First-principles data

compound & symmetry & functional & result & experimental value \\
\hline
Li2Mg4GeAs2 & P-3m1 & HSE & theoretical minimum direct band gap 1.61 eV & - \\
Ca2FeCoB2 & P-4m2 & r2SCAN+rVV10 & enthalpy of formation -0.20 eV per atom & - \\
BaPt3Ge & P4/nmm & r²SCAN & mean atomic volume 20.4 Å3/atom & - \\
LaCrAsO & P4/nmm & r²SCAN & mean atomic volume 18.9 Å3/atom & volume = 18.34 Å³/atom (300 K, diffraction) \\
DyRhPb2 & Fm-3m & the learned potential PET-OMat, at its own relaxed structure and not DFT's & mean atomic volume of the MLFF-optimized structure 23.03 Å3/atom; formation energy from a machine learning potential at its own optimized geometries -0.183 eV per atom; energy relative to competing phases from a machine-learning potential at its own optimized geometries 303 meV atom⁻¹ & - \\
K2W3Mo3Te6 & P-6 & HSE06, on r2SCAN+rVV10's cells & dE_g/d(ln V) (HSE06) -0.03 eV; pressure derivative of the HSE06 energy gap 1.0 meV per GPa & - \\
MgS & P-6m2 & r2SCAN+rVV10 & calculated density 2.65 g/cm^3; energy relative to competing phases 59 meV atom⁻¹; atomisation energy per atom 4.09 eV per atom & MgS (Fm-3m): cohesive energy = 4.04 eV per atom (with the zero-point energy taken out); MgS (cubic, Fm-3m): density = 2.68 g/cm³ (298 K) \\
GdNi2S & Pnma & r²SCAN & total magnetic moment per atom 1.90 μB per atom & - \\
Na3Cu2OsO6 & C2/m & r²SCAN & maximum on-site magnetic moment 1.29 μ_B; saturation magnetization 0.00 T; ferromagnetic stabilization energy relative to the lowest competing magnetic order -137 meV per magnetic atom & - \\
LaEuNi2O6 & Pmc21 & GGA-PBE & maximum on-site magnetic moment 6.10 μ_B; saturation magnetization 0.00 T; absolute value of the spin polarization at EF 0.0 %; ferromagnetic stabilization energy relative to the lowest competing magnetic order -5 meV per magnetic atom & - \\
RbPd3O6 & Cm & HSE06+D3 & maximum on-site magnetic moment 0.56 μ_B; saturation magnetization 0.00 T; ferromagnetic stabilization energy relative to the lowest competing magnetic order 0.0 meV per magnetic atom & - \\
Cs2WBr6 & I4/mmm & HSE & theoretical band gap Eg 1.16 eV & - \\
CoO2H & Pnnm & GGA-PBE & calculated density 5.46 g/cm^3; energy relative to competing phases 29 meV atom⁻¹; atomisation energy per atom 4.40 eV per atom & CoO2H (R-3m): density = 4.72 g/cm³ \\
Li4MgN2 & R-3m & HSE & theoretical minimum direct band gap 3.22 eV & - \\
CsKNi2F6 & P4/mmm & r2SCAN+U & mean atomic volume 13.8 Å3/atom & - \\
EuGa2Se4 & Cccm & r2SCAN+U, with Eu²⁺ and U = 5 eV & bottom of the unoccupied 4f states (r2SCAN+U) 10.1 eV; top of the occupied 4f states (r2SCAN+U) -0.4 eV & - \\
CaIn2Te4 & I-4 & r2SCAN+rVV10 & calculated density 5.10 g/cm^3; energy relative to competing phases 87 meV atom⁻¹; atomisation energy per atom 3.26 eV per atom & - \\
TaFeCoGe & F-43m & r²SCAN & maximum on-site magnetic moment 1.19 μ_B; saturation magnetization 0.45 T; absolute value of the spin polarization at EF 100 %; ferromagnetic stabilization energy relative to the lowest competing magnetic order 45.3 meV per magnetic atom & - \\
HBO2 & Pc & r2SCAN+rVV10 & calculated density 2.70 g/cm^3; energy relative to competing phases 45 meV atom⁻¹; atomisation energy per atom 5.58 eV per atom & HBO2 (cubic, P-43n): density = 2.486 g/cm³ (298 K) \\
Ta2S4I & P3m1 & r2SCAN+rVV10 & enthalpy of formation -0.98 eV per atom & - \\
CaBi2S3Br2 & R-3m & HSE & theoretical band gap Eg 1.56 eV & - \\
Tl3SbS4 & I-43m & r2SCAN+rVV10 & enthalpy of formation -0.36 eV per atom & - \\
GaAl2CrO6 & Cmc21 & r2SCAN+U & enthalpy of formation -2.78 eV per atom & - \\
NaAgTe & P4/nmm & HSEsol & mean atomic volume 24.9 Å3/atom & - \\